Calculated properties

When KRbAu2O4 in Amm2 (under biaxial strain of -3% in the (001) plane) is calculated with DFT (PBEsol), the cell volume per atom is 19.8 Å^3/atom.
We ran PET-OMat-S (machine-learned potential) on zinc-blende BP in F-43m and found that its cell volume per atom is 11.7 Å^3/atom. When it is measured, the volume is 11.68 Å³/atom (diffraction).
We ran DFT (PBEsol) on ordered AlAs0.75Sb0.25 in R3m (under biaxial strain of +3.6% in the (10-10) plane) and found that its cell volume per atom is 25.6 Å^3/atom.
We ran DFT (PBEsol) on PbSiGe2 in P3m1 (under uniaxial strain of -2.25% in the [11-20] direction) and found that its cell volume per atom is 25.7 Å^3/atom.
When Au (under uniaxial strain of +1.6% in the [001] direction) is calculated with DFT (PBEsol), the cell volume per atom is 17.0 Å^3/atom. When unstrained Au (Fm-3m) is measured, the volume is 16.88 Å³/atom (293 K, diffraction).
When Sn3SSe2 in P-3m1 is calculated with DFT (PBEsol), the cell volume per atom is 25.4 Å^3/atom.
We ran DFT (LDA) on beta-SnS and found that its cell volume per atom is 22.3 Å^3/atom. As measured, SnS (Pnma) has a volume of 24.31 Å³/atom (diffraction).
When WSb2 in Fdd2 is calculated with DFT (PBE), the cell volume per atom is 23.6 Å^3/atom.